First-principles data

fcc Ni, (0 0 1) surface plane, 21.1 Å film | DFT (LDA) | work function φ: 4.97 eV [experimental value: work function = 5.22 eV ((001) face)]
trigonal InAlAsSb (P3m1, #156) | PET-MAD-S 1.6 (machine-learned potential) | volume per atom: 28.9 Å3/atom
hexagonal Ga$_{2}$SeS (P-6m2, #187) | rev-vdW-DF2 | a-axis lattice constant: 3.696 Å | c lattice constant: 15.81 Å
rhombohedral MoSe$_{2}$, 2D sheet, 4 layers | DFT (LDA) | computed E$_{gap}$: 0.90 eV [experimental value: MoSe2 (R3m): optical gap = 1.54 eV (nanostructure, 1 layer, photoluminescence)]
w-BN (P63mc), neutral B interstitial, 36-atom cell | hybrid DFT (HSE06) | computed largest energy gap near the Fermi level: 2.777 eV | computed occupied-unoccupied gap: 0.000 eV [experimental value: undoped BN (hexagonal, P63/mmc): band gap = 6.0 eV (direct)]
SnBiSbTe4, neutral Bi-on-Sb antisite in a sheet, 28-atom cell | DFT (PBEsol) | ionization energy: 5.10 eV
wolframite InTaO$_{4}$ (P2/c, #13), (0 0 1) surface plane, 10.3 Å film | BLYP | CBM depth below vacuum: 3.72 eV
rhombohedral AgCuAl$_{2}$ (R3m, #160) | DFT (PBE) | bulk modulus K: 96 GPa
hexagonal TaMoTe$_{4}$ (P-6m2, #187), neutral O$_{\mathrm{i}}$ defect, 24-atom cell, from the pure elements | DFT (PBE) (remark: doubtful: it includes the strain energy of another functional's geometry) | ΔE$_{f}$: -1.98 eV
NbGeSb (P4/nmm) | PW91 | DOS within ~0.2 eV of E$_{F}$: 0.261 states/eV per atom
TaNbC (P3m1), P substituting for C, 1 in 9 | DFT (PBEsol) | DOS within ~0.4 eV of E$_{F}$: 0.409 states/eV per atom
hexagonal LaCu$_{2}$ (P6/mmm, #191), (11-20) surface plane, 8.5 Å film | PBE+D4 (remark: doubtful: it includes the strain energy of another functional's geometry) | surface energy σ: 1.43 J m-2
cubic MgAg$_{2}$Al (Fm-3m, #225), neutral Ag$_{\mathrm{Mg}}$ defect, 32-atom cell | DFT (PBE) | DOS within ~0.4 eV of E$_{F}$: 0.233 states/eV per atom
hcp Zn, (10-10) surface plane, 6.9 Å film | DFT (PBEsol) (remark: doubtful: it includes the strain energy of another functional's geometry) | surface energy σ: 0.84 J m-2 [experimental value: Zn (P63/mmc): mean surface energy = 0.83 J/m² (solid at melting point)]
infinite-layer CaCuO$_{2}$, neutral V$_{\mathrm{O}}$ defect, 32-atom cell | DFT (PBEsol) | max. displacement of host atoms: 0.134 Å
tetragonal Ba$_{2}$TiNbO$_{6}$ (P4/mmm, #123), neutral H$_{\mathrm{i}}$ defect, 30-atom cell, from the pure elements | DFT (r2SCAN) | ΔE$_{f}$: 1.50 eV
monoclinic TaZrS$_{4}$ (P2/m, #10), neutral Ta$_{\mathrm{Zr}}$ defect, 24-atom cell, from the pure elements | PBE+rVV10L (remark: doubtful: it includes the strain energy of another functional's geometry) | ΔE$_{f}$: 1.58 eV
hexagonal TiCoSi (P-62m, #189), (10-10) surface plane, 15.5 Å film | DFT (LDA) | work function φ: 4.01 eV
hexagonal WTiSe$_{4}$ (P-6m2, #187), neutral V$_{\mathrm{Se}}$ defect (next to 3 Ti), 24-atom cell, from the pure elements | DFT (PBEsol) (remark: doubtful: it includes the strain energy of another functional's geometry) | ΔE$_{f}$: 1.35 eV
orthorhombic Ga$_{2}$AlAsSb$_{2}$ (Imm2, #44), (1 0 0) surface plane, 8.6 Å film | DFT (r2SCAN) | nearest-neighbor distance averaged over all atoms: 2.549 Å | separation of the film's two opposite outermost atomic planes: 7.027 Å | closest atom–atom distance: 2.427 Å
hexagonal BP (P6$_{3}$/mmc, #194), 2D sheet, 2 layers | HSEsol | ionization energy: 5.52 eV
monoclinic ZrTiO$_{4}$ (Pc, #7), (0 1 0) surface plane, 5.0 Å film | DFT (PBE) | nearest-neighbor distance averaged over all atoms: 1.919 Å | separation of the film's two opposite outermost atomic planes: 4.201 Å | closest atom–atom distance: 1.836 Å
monoclinic CuAl$_{3}$ (C2/m, #12), Ga$_{\mathrm{Al}}$ defect (next to 8 Al and 4 Cu), 2.08% Ga | DFT (PBEsol) | a-axis lattice constant: 9.038 Å | unit-cell parameter b: 2.794 Å | c lattice constant: 4.757 Å | avg. dopant–NN distance (12 neighbors): 2.786 Å | change in cell volume per atom: -0.085 %
AlB2-type ZrB2 (P6/mmm), (11-20) surface, 9.4 Å film | RPBE | computed E$_{gap}$: 0.00 eV
trigonal Bi$_{3}$Te$_{2}$Se (P3m1, #156), S$_{\mathrm{Se}}$ defect (3-fold site), 25% S | PBE+D3(BJ) | computed largest energy gap near the Fermi level: 0.232 eV | computed occupied-unoccupied gap: 0.232 eV
HfTiTe4, sheet | DFT (PBEsol) | computed occupied-unoccupied gap: 0.000 eV
trigonal InGa$_{3}$Se$_{3}$S (P3m1, #156), Ge$_{\mathrm{Ga}}$ defect (next to 1 In and 3 Se), 1 in 12 | PBE+D3(BJ) (remark: doubtful: the moment doesn't fit the electron count, so bands are partly filled on this k-mesh) | total spin moment m$_{s}$ of the cell: 0.734 μB | max. atomic spin moment m$_{s}$: 0.076 μB
hexagonal RhB | DFT (PBEsol) | volume per atom: 10.0 Å3/atom
orthorhombic Ta$_{3}$Ti (Cmmm, #65) | revPBE | DOS within ~0.2 eV of E$_{F}$: 1.660 states/eV per atom | average band velocity magnitude at E$_{F}$: 3.318 10⁵ m/s
TiCrSe2 (P-3m1), (11-20) surface, 7.1 Å film | DFT (LDA) | work function φ: 4.47 eV
hexagonal MoN (P6$_{3}$/mmc, #194), Nb$_{\mathrm{Mo}}$ defect (site 1 of 2), 1 in 16 | DFT (LDA) | DOS within ~0.4 eV of E$_{F}$: 0.373 states/eV per atom
Nb2MoCN2 (P-6m2) | DFT (r2SCAN) | DOS within ~0.4 eV of E$_{F}$: 0.281 states/eV per atom